First-principles data

With r2SCAN+rVV10, we obtain for BeSiTe3 (Pcca, #54) a cell volume per atom of 30.0 Å³/atom.
With r2SCAN+rVV10, we obtain for AgZnF4 (P2_1/c, #14) a cell volume per atom of 11.9 Å³/atom.
With r2SCAN+D4, we obtain for tetragonal silver iodide a cell volume per atom of 31.8 Å³/atom. In the lab, AgI (P6mm) shows a volume of 34.45 Å³/atom (diffraction).
With r²SCAN, we obtain for divanadium hydride (Ibam, #72) a cell volume per atom of 9.6 Å³/atom.